rhombohedral Nb4TiC2N3 (R-3m) was studied in GGA-PBE, where its density equals 7.480 g/cc, its avg. NN distance r_NN equals 2.199 angstrom, its a-axis lattice constant equals 3.119 angstrom, its c lattice constant equals 38.38 angstrom and its mean distance d_avg of the 6 nearest atoms from the Ti site equals 2.193 angstrom.
tetragonal AuLi2KO2 (I4mm) (under uniaxial strain of +0.5% in the [110] direction) was studied in GGA-PBE, where its energy relative to the unstrained structure equals 0.095 meV per atom and its uniaxial stress σ (positive in tension) equals 0.405 GPa.
trigonal SnPb6AlZr10 (P-31m) was studied in vdW-DF-cx, where its mean atomic volume equals 22.4 A^3/atom.
Within EAM (force field), tetragonal NiCoFe2 (P4/mmm) ((001) biaxial strain, ε = +1%) is found to have an energy relative to the unstrained structure of 0.594 meV per atom and an average of the two in-plane principal stresses (tension taken as positive) of 0.855 GPa.
Within LDA, hexagonal TiY3O6 (P-62m) ((0001) biaxial strain, ε = +1.5%) is found to have a total magnetic moment per atom of 0.07 μB/atom.
Within WC, ZnTe (F-43m) is found to have a Hill-averaged shear modulus G_H of 22.66 GPa, an aggregate Young's modulus Y (VRH) of 59.55 GPa, an elastic constant C44 of 30.43 GPa, a v_t (polycrystal) of 2.018 km s⁻¹ and a Debye characteristic temperature from elastic data of 219.4 K. Experiment gives it a shear modulus of 23.4 GPa, a Young's modulus of 64 GPa (zincblende, isotropic polycrystal average), a C44 of 31.2 GPa (300 K) and a Debye temperature of 223 K (zincblende, from elastic constants, low-temperature limit).
Heusler SnMnNi2 (Fm-3m) ((111) biaxial strain, ε = -0.75%) was studied in GGA-PBE, where its total magnetic moment per atom equals 1.02 μB/atom. When unstrained SnMnNi2 (Fm-3m) is measured, the saturation moment per atom is 0.97 μB (low-temperature magnetization).
A 2D sheet of CdMnCl4 (constrained to the MgCdCl4 lattice) was studied in GGA-PBE, where its ionization energy equals 6.27 eV.
orthorhombic Mg2PbSeTe2 (Imm2) (under uniaxial strain of -1% in the [010] direction) was studied in GGA-PBEsol (remark: doubtful), where its electron effective mass equals 0.52 m₀.
tetragonal manganese nickel nitride (P4/mmm) (under uniaxial strain of +0.5% in the [110] direction) was studied in PET-OMat-S (machine-learned potential), where its mean atomic volume equals 11.1 A^3/atom. Experimentally, unstrained Mn3NiN (Pm-3m) has a volume of 11.74 Å³/atom (diffraction).
Within GGA-PBE, tetragonal ZnLaPt2 (P4/mmm) (remark: without LO-TO splitting) is found to have a highest optical phonon frequency at Γ of 162 1/cm.
anti-CdI2-type silver oxide was studied in PET-OMat-S (machine-learned potential), where its elastic constant C44 equals 41.81 GPa, its Hill-averaged Poisson ratio equals 0.369, its longitudinal wave velocity of the polycrystalline aggregate equals 3.862 km s⁻¹, its v_t (polycrystal) equals 1.759 km s⁻¹ and its Debye characteristic temperature from elastic data equals 241.2 K. In the lab, Ag2O (Pn-3m) shows a Debye temperature of 90 K.